compound, symmetry, system, experimental value, functional, remark, result
calcium bismuth chloride (Ca3BiCl3), No. 221, -, -, HSE06@PBE, -, theoretical min. direct gap 2.720 eV
rock-salt germanium(II) sulfide, -, -, GeS (Pnma): volume = 20.54 Å³/atom (diffraction), GGA-PBE, -, mean atomic volume 20 Å³/atom
Ge4SnC3, P3m1, +1% biaxial strain in the (0001) plane, -, GFN1-xTB (tight binding), -, mean atomic volume 16 Å³/atom
hexagonal lanthanum sesquioxide, -, "+3% equibiaxial strain in (0001), other strain components zero", -, r²SCAN, -, hole conductivity effective mass (directional harmonic mean) 1.808 mₑ
calcium cadmium phosphide (CaCd2P2), No. 164, "+2% equibiaxial strain in (0001), other strain components zero", "unstrained CaCd2P2 (P-3m1): band gap = 1.58 eV (powder, photoluminescence)", PBE+D3, -, theoretical bandgap 0.8 eV
WMoS2Se2, No. 187, uniaxial [1-100] strain of -1%, -, PET-OMat-S+D3(BJ) (machine-learned potential), -, lowest optical phonon frequency at Γ (imaginary shown as negative) 24.13 cm-1
MnGa4, Im-3m, -1% uniaxial strain along [110], -, GGA-PBE, -, mean atomic volume 18 Å³/atom
4H-germanium, -, initialized in the P63/mmc phase, "Ge (Fd-3m): Poisson's ratio = 0.207 (isotropic average of measured elastic constants), longitudinal speed of sound = 5400 m/s (low frequency), transverse speed of sound = 3.1 km/s (293 K), Debye temperature = 374 K (pure); Ge (diamond, Fd-3m): Vickers hardness = 780 kgf/mm²", GGA-PBE, doubtful, C44 34.72 GPa; Voigt-Reuss-Hill Poisson ratio ν_VRH 0.222; H_V (empirical estimate) 6.070 GPa; longitudinal sound velocity v_l (polycrystalline) 4.748 km/s; transverse sound velocity v_t of the polycrystalline aggregate 2.837 km/s; Θ_D (elastic) 323.4 K
Hf2S3Se, No. 156, -, -, GGA-PBE, -, theoretical min. direct gap 1.310 eV
CsCl-type LiAg, No. 221, -, -, PW91, -, electronic DOS in a window of about ±0.2 eV centered on the Fermi energy 0.288 states/eV per atom
tungstenite (tungsten(IV) sulfide), No. 194, -, -, optB88-vdW, -, lowest optical phonon frequency at Γ (imaginary shown as negative) 24.23 cm-1
312 MAX phase Ti3C2Ge, -, +1.6% isotropic strain within the (0001) plane, -, GGA-PBEsol, "doubtful: the average over energy may be far from the value at the Fermi level itself, and can even change the other way", electronic DOS in a window of about ±0.4 eV centered on the Fermi energy 0.312 states/eV per atom
LaIn2Sn, P4/mmm, -, -, GGA-PBE, -, lowest optical phonon frequency at Γ (imaginary shown as negative) 47.90 cm-1
magnesium zinc oxide (MgZn3O4), No. 156, +1.5% isotropic strain within the (0001) plane, -, PET-MAD-S 1.6 (machine-learned potential), -, strain-induced change in total energy 3.485 meV/atom; mean in-plane stress σ_∥ (positive = tensile) 3.091 GPa
Cu2ZnSnO4, P-3m1, -, -, DFT-LDA, -, lattice constant a 3.209 Å; lattice parameter c 11.33 Å; ρ 6.166 g cm⁻³; mean NN distance 1.866 Å; min. Sn–1NN distance 2.157 Å; longest center-to-vertex distance in the Sn coordination polyhedron 2.157 Å
hafnium zirconium titanium oxide (HfZrTi2O8), No. 21, uniaxial [010] strain of +1%, -, PET-OMat-S (machine-learned potential), -, mean atomic volume 13 Å³/atom
PdNi3Ge2Si2, Pm, "+2% biaxial strain in the (001) plane, other dimensions held", -, GGA-PBE, -, electronic DOS in a window of about ±0.2 eV centered on the Fermi energy 0.321 states/eV per atom; strain-induced change in total energy 10.35 meV/atom; mean in-plane stress σ_∥ (positive = tensile) 5.875 GPa
Ni-Ag-Sn compound Ni2AgSn, No. 225, +0.8% isotropic strain within the (111) plane, -, GGA-PBE, -, density of states at the Fermi level 0.592 states/eV per atom; average band velocity magnitude at E_F 6.009 10⁵ m/s; strain-induced change in total energy 1.355 meV/atom; mean in-plane stress σ_∥ (positive = tensile) 1.896 GPa
HfO2, Pca21, -0.75% biaxial strain in the (001) plane, unstrained HfO2 (P21/c): volume = 11.53 Å³/atom (diffraction), CHGNet 0.3.0 (machine-learned potential), -, mean atomic volume 11 Å³/atom
cobalt zinc oxide (Co5ZnO8), No. 216, -, -, r²SCAN, -, total magnetic moment per atom 0.2 μ_B/atom
thallium silver tin sulfide (Tl2Ag2SnS4), No. 72, -, -, GGA-PBE, -, hole conductivity effective mass (directional harmonic mean) 1.208 mₑ
MgZn3Se4, Cm, -, -, GGA-PBE, -, mean atomic volume 24 Å³/atom
zirconium tin platinum selenide (Zr2SnPtSe8), -, "nanosheet, -1.6% uniaxial strain along the shortest lattice vector", -, DFT-LDA, -, lattice constant a 7.400 Å; cell parameter along the b axis 12.54 Å; mean NN distance 2.560 Å; distance between the outermost atomic planes 3.242 Å; min. Pt–1NN distance 2.503 Å; longest center-to-vertex distance in the Pt coordination polyhedron 2.543 Å
gallium aluminum oxide (GaAlO3), No. 146, +1.5% isotropic strain within the (0001) plane, -, GGA-PBE, -, lattice constant a 5.070 Å; lattice parameter c 13.55 Å; ρ 4.780 g cm⁻³; mean NN distance 1.916 Å; min. O–1NN distance 1.884 Å; longest center-to-vertex distance in the O coordination polyhedron 2.225 Å
Ag-In compound AgIn, No. 12, -, -, GGA-PBEsol, without LO-TO splitting, top zone-centre optical mode 161 cm-1
zinc manganese telluride (ZnMnTe2), No. 47, +2.25% isotropic strain within the (010) plane, -, DFT-LDA, -, total magnetic moment per atom 0.0 μ_B/atom
indium scandium zinc oxide (InScZnO4), No. 160, uniaxial [1-100] strain of +3%, -, HSE, -, theoretical bandgap 3.4 eV
Ta-Cu-Al compound Ta2CuAl, No. 47, -, -, PET-MAD-S 1.6 (machine-learned potential), -, lowest optical phonon frequency at Γ (imaginary shown as negative) 61.27 cm-1
HFeSe2, No. 63, -, -, GGA-PBEsol, -, mean atomic volume 16 Å³/atom
cadmium mercury zinc selenide (CdHgZnSe3), No. 44, -, -, revTPSS, -, conduction-band effective mass 0.04 mₑ
SnGe2Si2, No. 8, -, -, GFN1-xTB (tight binding), -, mean atomic volume 25 Å³/atom
gold tungsten sulfide (Au2WS4), No. 111, -, -, PBE+D3(BJ), doubtful, static dielectric constant 8